First-principles data

crystal; symmetry; system; method; remark; theoretical energy gap [eV]; measured
Zr4MoHfN6; Pm, monoclinic; -1.2% uniaxial strain along [001]; HISS+SOC; -; 0.00; -
orpiment (arsenic trisulfide); -; -3.6% uniaxial strain along [001]; revM11; -; 7.67; unstrained As2S3 (monoclinic, P21/c): band gap = 2.5 eV
Zn4Au5Ge; P4/mmm, tetragonal; -; vdW-DF3-opt2; -; 0.00; -
CSe2; Pa-3; at 0.5 GPa; HSEsol; -; 2.99; -
CoRbC4O4; I-4, tetragonal; -; hybrid DFT (HSE06); -; 5.05; -
Ga4Al2As3Sb3; P3m1; +3% biaxial strain in the (0001) plane, other dimensions held; hybrid DFT (HSE06); -; 0.15; -
Al2CuCo3; Cm, monoclinic; -; DFT (r2SCAN); doubtful: it relaxed to a cell whose proportions differ from the given one's by over 8%; 0.00; -
rock-salt ZnO; Fm-3m; -; HSEsol; -; 2.64; ZnO (phase not stated): band gap = 3.37 eV (direct, bulk, approximate)
fluorite-type germanium dioxide; -; -; HSE12; -; 1.55; GeO2 (rutile, P42/mnm): band gap = 4.6 eV (single crystal, spectroscopic ellipsometry)
CuCo2Si2; R3m, rhombohedral; -; hybrid DFT (HSE06); -; 0.00; -
Ta7In; Cmmm; at 9 GPa; LAK; -; 0.00; -
lutetium tantalate; Cmc21, orthorhombic; -; hybrid DFT (HSE06); -; 5.06; -